Simulation summary

According to DFT (PBE), α-Ta5Si3 (I4/mcm) has a density of states within about 0.4 eV of the Fermi level of 0.366 states/eV per atom.
At the GLLB-SC level, alpha-trisilicon tetranitride (P31c, No. 159) ((0001) biaxial strain, ε = -2.25%) shows a calculated smallest direct gap of 8.107 eV. In the lab, unstrained Si3N4 (P31c) shows an optical gap of 5.6 eV (powder, diffuse reflectance edge).
At the DFT (PBEsol) level, MnFe2Ni9 (Cmmm) (-0.8% biaxial strain in the (001) plane) shows a density of states within about 0.4 eV of the Fermi level of 0.829 states/eV per atom, a spin polarisation near the Fermi level of -33.37 %, a largest spin moment on one atom of 3.211 μB, an energy relative to the unstrained cell of 1.222 meV/atom and a mean in-plane stress, positive in tension of -2.311 GPa.
At the MACE-MPA-0 (machine-learned potential) level, Ge2Sb2SeTe4 (Cm, No. 8) (-4.5% biaxial strain in (010), no Poisson relaxation) shows an energy relative to the unstrained cell of 17.35 meV/atom and a mean in-plane stress, positive in tension of -2.650 GPa.